orthorhombic tridymite (SiO₂) (C222₁), ε_[001] = -2%, uniaxial by r2SCAN => calculated smallest direct gap 6.359 eV [measured: unstrained SiO2 (P42/mnm): optical gap = 8.75 eV (single crystal, 290 K, optical absorption threshold)]
RbNa2H3 (Immm), -0.75% uniaxial strain along [001] by r²SCAN0 => calculated smallest direct gap 5.158 eV, energy relative to the unstrained cell 0.104 meV/atom, uniaxial stress, positive in tension -0.247 GPa